Computed values

Formula & Space group & Case & Theory & Result & experiment \\
\hline
GeNbRh & Pnma, orthorhombic & (210) surface plane & r2SCAN meta-GGA & surface energy per unit area 2.0 J/m2 & - \\
Al$_3$NZr$_5$ & P6$_3$/mcm, hexagonal & (10$\bar{1}$1) surface plane & DFT (PBEsol) & surface energy per unit area 2.0 J/m2 & - \\
In$_2$S$_2$Se & Cc, monoclinic & - & r2SCAN meta-GGA & bulk modulus B 26 GPa & - \\
Fe$_3$Pd$_8$ & C2/m, monoclinic & (112) surface plane & r2SCAN meta-GGA & surface energy per unit area 1.8 J/m2 & - \\
bismuth orthoborate (BiBO$_3$) & P2$_1$/c, monoclinic & (100) surface plane & r2SCAN+rVV10 & surface energy per unit area 0.4 J/m2 & - \\
BaCoO$_5$Sr$_2$ & I4/mcm, tetragonal & - & HSE06 hybrid DFT & maximum magnetic moment on an individual atom 3.04 Bohr magnetons; magnetic polarization J 0.00 T; energy of the lowest non-ferromagnetic order relative to the ferromagnetic state -5 meV per magnetic atom & - \\
Ba$_2$O$_3$Zn & C2/c, monoclinic & - & r2SCAN meta-GGA & mean atomic volume 17 Å³ per atom & volume = 17.36 Å³/atom (diffraction) \\
Ag18Bi5HfSe18 & P1 & - & r2SCAN+rVV10 & heat of formation -0.2 eV/atom & - \\
MgCd2Se3 & Imm2 & neutral Se vacancy, Se-rich & HSE06 hybrid DFT & defect formation enthalpy ΔH$_f$ 3.3 eV & - \\
MnCo & Pm-3m & - & r2SCAN meta-GGA & rigidity modulus 119 GPa; Young's modulus 299 GPa & - \\
Pb$_4$Se$_5$Tl & I4/mmm, tetragonal & - & r2SCAN+rVV10 & net magnetic moment μ 0.0 μB per atom & - \\
cubic tin(II) telluride & - & - & r2SCAN+rVV10 & bulk modulus B 47 GPa & bulk modulus = 42 GPa (rock-salt) \\
Al4Si & I4/m & interstitial B & r2SCAN meta-GGA & B binding energy (one added atom) -1.25 eV; effective volume of one added boron atom 15.1 Å3; change in total magnetization of the cell upon insertion of one B atom 0.00 Bohr magnetons & - \\
FePd8 & I4/mmm & - & r2SCAN meta-GGA & mass per unit volume 11.40 g/cm³; signed distance to the hull of all other phases (positive above) -7 meV per atom; E$_{coh}$ per atom 4.27 eV/atom; density of states at the Fermi energy 0.76 per eV per atom & - \\
Cu$_7$LaO$_{12}$ & Im$\bar{3}$, cubic & - & r2SCAN+U & net magnetic moment μ 0.0 μB per atom & - \\
Au$_3$Bi$_4$Y$_3$ & I$\bar{4}$3d, cubic & - & HSE06 hybrid DFT & calculated min. direct gap 0.89 eV; calculated E$_g$^SOC 0.50 eV & - \\
Pd2S3 & Cmcm & - & r2SCAN+rVV10 & calculated min. direct gap 0.49 eV; calculated E$_g$^SOC 0.33 eV & - \\
LiRhAl2 & Fm-3m & (111) surface & r2SCAN meta-GGA & C adsorption energy (r2SCAN) 3.145 eV; CH$_3$ adsorption energy using the regularized-restored SCAN (r²SCAN) functional 0.18 eV; E$_{ads}$(C) − E$_{ads}$(CH$_3$) (r²SCAN) 2.96 eV & - \\
GaLiN$_2$Sr & C2/m, monoclinic & - & r2SCAN+U ΔSCF, scaled to measurement & predicted lowest Ce³⁺ 4f → 5d excitation energy 2.30 eV & - \\
BaO$_8$V$_3$ & P2$_1$/m, monoclinic & (001) surface plane & r2SCAN+U+rVV10 & surface energy per unit area 0.7 J/m2 & - \\
ordered Cd$_{0.2}$Zn$_{0.8}$Te$_{0.8}$Se$_{0.2}$ & Imm2, orthorhombic & neutral vacant selenium site & r2SCAN+rVV10 & net magnetic moment of the vacancy supercell relative to the pristine supercell 0.00 Bohr magnetons & - \\
CaCrO$_4$Pr & Cmc2$_1$, orthorhombic & - & r2SCAN+U & heat of formation -3.1 eV/atom & - \\
BiC$_2$Ti$_3$ & P6$_3$/mmc, hexagonal & - & r2SCAN meta-GGA & mean atomic volume 14 Å³ per atom & - \\
LaRhZn & Pnma, orthorhombic & - & r2SCAN+rVV10 & rigidity modulus 26 GPa; Young's modulus 71 GPa & - \\